With r2SCAN, we obtain for the point defect Ga<sub>Zn</sub> (site 3 of 3) in Sr<sub>4</sub>PdZn<sub>3</sub> in Pmm2, no. 25 (1 in 12) a lattice parameter along the a axis of 4.545 Å, a b lattice parameter of 4.541 Å, a unit-cell parameter c of 11.75 Å, a doped-site bond distance d<sub>avg</sub>, averaged over the 2 nearest neighbours of 2.653 Å and a change in average atomic volume of -0.027 %.
Calculations on MgHgS<sub>2</sub> in R-3m, no. 166 with HSE06 yield a lattice parameter along the a axis of 3.967 Å, a unit-cell parameter c of 21.45 Å, a crystal density of 4.926 g/cm^3, a mean distance to the closest neighbouring atom of 2.391 Å and a shortest interatomic distance of 2.317 Å.
Calculations on BaAg<sub>2</sub>SnS<sub>2</sub>Se<sub>2</sub> in C2, no. 5 with HSE06 yield a lattice parameter along the a axis of 10.88 Å, a b lattice parameter of 7.436 Å, a unit-cell parameter c of 6.995 Å, a crystal density of 5.298 g/cm^3, a mean distance to the closest neighbouring atom of 2.571 Å and a mean interatomic distance between barium and its 8 nearest neighbouring atoms of 3.411 Å.
With r2SCAN+D3(BJ), we obtain for NbMoSSe<sub>3</sub> in Pmm2, no. 25 a lattice parameter along the a axis of 3.358 Å, a b lattice parameter of 12.68 Å and a unit-cell parameter c of 5.807 Å.
With HSE06, we obtain for NbVO<sub>5</sub> in P4/nmm, no. 129 a lattice parameter along the a axis of 6.745 Å, a unit-cell parameter c of 4.122 Å, a crystal density of 3.964 g/cm^3, a mean distance to the closest neighbouring atom of 1.710 Å and a shortest interatomic distance of 1.696 Å.
Calculations on the point defect Si<sub>Au</sub> in TiAu<sub>2</sub> in I4/mmm, no. 139 (1 in 18) with r2SCAN yield a lattice parameter along the a axis of 3.411 Å, a unit-cell parameter c of 8.676 Å, a doped-site bond distance d<sub>avg</sub>, averaged over the 10 nearest neighbours of 2.785 Å and a change in average atomic volume of -0.283 %.
In the lab, LaP2 (Cc) shows a = 12.505, b = 13.942, c = 8.883 Å (on the paper's own axes). Calculations on LaP<sub>2</sub> in Cc, no. 9 with r2SCAN yield a lattice parameter along the a axis of 12.60 Å, a b lattice parameter of 14.03 Å, a unit-cell parameter c of 8.881 Å and a β (conventional cell) of 134.6 degrees.
Calculations on W-site vanadium (site 2 of 2) in TaW<sub>3</sub>Mo<sub>4</sub> in Pmmm, no. 47 (1 in 12) with r2SCAN yield a lattice parameter along the a axis of 3.164 Å, a b lattice parameter of 4.482 Å, a unit-cell parameter c of 8.967 Å, a doped-site bond distance d<sub>avg</sub>, averaged over the 8 nearest neighbours of 2.732 Å and a change in average atomic volume of -0.478 %.
With r2SCAN, we obtain for CdHg3STe3 in Pmm2 a lattice parameter along the a axis of 4.526 Å, a b lattice parameter of 9.083 Å, a unit-cell parameter c of 6.392 Å, a crystal density of 7.136 g/cm^3, a mean distance to the closest neighbouring atom of 2.714 Å and a mean interatomic distance between mercury and its 4 nearest neighbouring atoms of 2.796 Å.
With r2SCAN, we obtain for Al substituting for Pt (next to 12 Pt) in Pt7Pd in Fm-3m (1 in 28) a lattice parameter along the a axis of 7.856 Å, a doped-site bond distance d<sub>avg</sub>, averaged over the 12 nearest neighbours of 2.729 Å and a change in average atomic volume of -0.449 %.
Calculations on the point defect Se<sub>Te</sub> (site 1 of 4) in CuGa<sub>5</sub>Te<sub>8</sub> in C2, no. 5 (1 in 24) with r2SCAN yield a lattice parameter along the a axis of 8.450 Å, a b lattice parameter of 11.87 Å, a unit-cell parameter c of 8.427 Å, a doped-site bond distance d<sub>avg</sub>, averaged over the 3 nearest neighbours of 2.517 Å and a change in average atomic volume of -0.874 %.
Calculations on the point defect F<sub>O</sub> (2-fold site) in WInO<sub>4</sub> in P2<sub>1</sub>/c, no. 14 (1 in 16) with r2SCAN yield a lattice parameter along the a axis of 5.754 Å, a b lattice parameter of 4.734 Å, a unit-cell parameter c of 5.763 Å, a doped-site bond distance d<sub>avg</sub>, averaged over the 2 nearest neighbours of 2.131 Å and a change in average atomic volume of 1.227 %.
Calculations on Rh2PtCuAl8 in C222 with r2SCAN (remark: doubtful: the cell's symmetry or starting geometry may have kept it from a lower structure) yield a lattice parameter along the a axis of 5.300 Å, a b lattice parameter of 8.387 Å and a unit-cell parameter c of 8.363 Å.
With r2SCAN, we obtain for Au12AgZn3 in P4/mmm a lattice parameter along the a axis of 4.098 Å and a unit-cell parameter c of 16.04 Å.
With r2SCAN+D3(BJ), we obtain for Si substituting for Ga in GaAlTe2 in P-6m2 (1 in 8) a lattice parameter along the a axis of 4.078 Å, a unit-cell parameter c of 17.06 Å, a doped-site bond distance d<sub>avg</sub>, averaged over the 4 nearest neighbours of 2.562 Å and a change in average atomic volume of -0.359 %.
With PBEsol, we obtain for the point defect Cd<sub>La</sub> in hexagonal La<sub>2</sub>O<sub>3</sub> in P-3m1, no. 164 (1 in 18) a lattice parameter along the a axis of 3.905 Å, a unit-cell parameter c of 6.036 Å, a doped-site bond distance d<sub>avg</sub>, averaged over the 7 nearest neighbours of 2.633 Å and a change in average atomic volume of -0.143 %.
With r2SCAN, we obtain for the point defect Fe<sub>Co</sub> in Ta<sub>4</sub>RhCo in P4/mcc, no. 124 (1 in 4) a lattice parameter along the a axis of 6.171 Å, a unit-cell parameter c of 5.089 Å, a doped-site bond distance d<sub>avg</sub>, averaged over the 10 nearest neighbours of 2.577 Å and a change in average atomic volume of 0.102 %.
With r2SCAN+D3(BJ), we obtain for the point defect Cu<sub>S</sub> (site 1 of 3) in ZrS<sub>3</sub> in P2<sub>1</sub>/m, no. 11 (1 in 24) a lattice parameter along the a axis of 5.032 Å, a b lattice parameter of 3.635 Å, a unit-cell parameter c of 9.007 Å, an average distance from the dopant site to its nearest neighbor of 2.247 Å and a change in average atomic volume of -2.335 %.
Calculations on the point defect Sn<sub>Ge</sub> in Ag<sub>2</sub>CdGeS<sub>4</sub> in Pmn2<sub>1</sub>, no. 31 (1 in 4) with HSE06 yield a lattice parameter along the a axis of 7.896 Å, a b lattice parameter of 7.166 Å, a unit-cell parameter c of 6.692 Å, a doped-site bond distance d<sub>avg</sub>, averaged over the 4 nearest neighbours of 2.400 Å and a change in average atomic volume of 1.654 %.
Calculations on Li<sub>2</sub>HgBr<sub>4</sub> in P-42m, no. 111 with r2SCAN yield a lattice parameter along the a axis of 5.928 Å and a unit-cell parameter c of 5.811 Å.
Calculations on the point defect Pb<sub>Ga</sub> in LaGa in C2/c, no. 15 (1 in 14) with r2SCAN yield a lattice parameter along the a axis of 4.620 Å, a b lattice parameter of 11.56 Å, a unit-cell parameter c of 4.270 Å, a doped-site bond distance d<sub>avg</sub>, averaged over the 2 nearest neighbours of 2.844 Å and a change in average atomic volume of 1.645 %.
Calculations on the point defect Ti<sub>Y</sub> in delafossite YCuO<sub>2</sub> in R-3m, no. 166 (1 in 7) with r2SCAN yield a lattice parameter along the a axis of 3.466 Å, a doped-site bond distance d<sub>avg</sub>, averaged over the 6 nearest neighbours of 2.093 Å and a change in average atomic volume of -3.663 %.
With r2SCAN, we obtain for Sc<sub>4</sub>Ru<sub>3</sub>Fe in I4/mmm, no. 139 a lattice parameter along the a axis of 4.594 Å, a unit-cell parameter c of 12.53 Å, a crystal density of 6.768 g/cm^3, a mean distance to the closest neighbouring atom of 2.749 Å and a shortest interatomic distance of 2.735 Å.
Calculations on the point defect S<sub>Cl</sub> (site 2 of 2) in KLaIn<sub>2</sub>Cl<sub>6</sub> in R3, no. 146 (1 in 18) with PBEsol yield a lattice parameter along the a axis of 7.643 Å, a unit-cell parameter c of 19.85 Å, a doped-site bond distance d<sub>avg</sub>, averaged over the 4 nearest neighbours of 2.834 Å and a change in average atomic volume of -1.339 %.